Calculated properties

crystal  symmetry  case  functional  remark  result  measured
In1 S2 Y1  R-3m  -  HSE06  -  cell volume per atom 25.7 Å3/atom  -
Ir2 La1 Zr2  I4/mmm  -  PET-MAD-S 1.6 (machine-learned potential)  -  G_VRH 18.94 GPa; Hill Young's modulus E_H 53.84 GPa; C11 168.0 GPa; C12 94.37 GPa; C13 85.92 GPa; C33 163.2 GPa  -
Au2 Ba1 Se4 Si1  I222  -  PBEsol  -  minimum optical phonon frequency ω_min at the Γ point (imaginary modes negative) 23.79 cm^-1  -
Ir1 Nb1 Ta1 V1  F-43m  -  mBEEF  -  heat of formation -0.42 eV atom⁻¹  -
O1 Sn1  Pmn21  ε_biax = -1% in the (001) plane  r²SCAN+rVV10  -  minimum optical phonon frequency ω_min at the Γ point (imaginary modes negative) 102.4 cm^-1  -
In1 Sb1 Ti1  P4/nmm  -  PBEsol  -  heat of formation -0.22 eV atom⁻¹  -
TaPt2Al  P4/mmm  -  r²SCAN  -  minimum optical phonon frequency ω_min at the Γ point (imaginary modes negative) 84.09 cm^-1  -
Ag1 Ti2  I4/mmm  under uniaxial strain of -1% in the [100] direction  HSE06  -  D(E) averaged from about 0.2 eV below to about 0.2 eV above E_F 0.402 states/eV per atom; Fermi-surface average of v_F 5.120 10⁵ m/s; strain-induced change in total energy 0.641 meV per atom; axial stress under uniaxial loading (tensile positive) -1.433 GPa  -
Cu2 In1 Pt1  I4/mmm  -  PBEsol  -  cell volume per atom 14.4 Å3/atom  -
PdCoO2 delafossite  -  -  r²SCAN+rVV10  -  D(E) averaged from about 0.2 eV below to about 0.2 eV above E_F 0.118 states/eV per atom; direction-averaged Drude plasma frequency 3.827 eV; ħω_p,ab 4.684 eV; direction-averaged resistivity scaling figure of merit (ρ_0λ) 23.14 10⁻¹⁶ Ω m²; basal-plane ρλ 15.45 10⁻¹⁶ Ω m²; c-axis resistivity–mean free path product 5164 10⁻¹⁶ Ω m²  plasma energy 4.09 eV (single crystal, in the basal plane, Drude fit to the optical conductivity), plasma energy 4.13 eV (in the basal plane, at 295 K, from the optical conductivity, on a single crystal)
C2 Ta1 Ti1 V1  C2  -  vdW-DF-cx  -  D(E) averaged from about 0.4 eV below to about 0.4 eV above E_F 0.490 states/eV per atom; mixing energy relative to TiTa2C2 and TiV2C2 in the Immm structure 37.14 meV per atom  -
MoPtAl2  P4/mmm  -3% biaxial strain in the (001) plane, other dimensions held  r²SCAN-L  -  D(E) averaged from about 0.2 eV below to about 0.2 eV above E_F 0.696 states/eV per atom; Fermi-surface average of v_F 3.164 10⁵ m/s; strain-induced change in total energy 37.27 meV per atom; average of the two in-plane principal stresses (tension taken as positive) -14.27 GPa  -
Al2 Ga1 N3  Cmc21  in the InAl2N3 lattice  DSH  -  theoretical smallest direct gap 4.383 eV  Al2 Ga1 N3 (alloy, P63mc): band gap 4.87 eV (film, optical transmittance and reflectance)
Ga1 N6 Sc2 Y3  P3m1  -  PBEsol  doubtful: the gap is so narrow that the bands may be inverted  directionally averaged hole effective mass (harmonic mean) 0.557 m_0  -
Au2 In4 Pd1  R-3m  -  r²SCAN  -  heat of formation -0.35 eV atom⁻¹  -
Al3ScO6  R-3  -  r²SCAN  -  cell volume per atom 9.7 Å3/atom  -
CdHfF6  Fm-3m  -  HSE06+BSE  -  binding energy E_b of the lowest-energy direct exciton 2.324 eV; first bright exciton energy E_X 6.819 eV; index of refraction at 589 nm (excitons included) 1.505  -
C1 Ge2 Hf3 Pt3  I-4m2  in the Ti3Pt3Ge2C lattice  r²SCAN  -  average nearest-neighbor distance 2.494 angstrom; mean radius of the first coordination shell around the hafnium site 2.719 angstrom  -
Cs4 Pb1 Sb4 Sn1  I222  -  HSE06  -  calculated density 4.568 g/cm³; average nearest-neighbor distance 3.300 angstrom; a-axis length 7.628 angstrom; cell length b 8.178 angstrom; unit cell dimension c 15.67 angstrom; average distance d_avg from Sn to the 4 nearest atoms 2.846 angstrom  -
Au1 In1 Se4  C2/m  -  r²SCAN  -  heat of formation -0.23 eV atom⁻¹  -
Bi1 La1 Na2 S3 Te1  Pm  under uniaxial strain of +1% in the [001] direction  PBEsol  without LO-TO splitting  highest phonon wavenumber at q = 0 (without LO–TO splitting) 242 cm^-1  -
HfNi2Cu3  Cmmm  -  HSE06  -  theoretical E_g 0.00 eV  -
F6 K1 Os1  R-3m  -  r²SCAN+D3(BJ)  -  net magnetic moment μ 0.38 μB per atom  -
Cd2 Hg2 S5 Zn1  R3m  ε_biax = -1.5% in the (0001) plane  Stillinger-Weber (force field)  -  minimum optical phonon frequency ω_min at the Γ point (imaginary modes negative) 38.97 cm^-1  -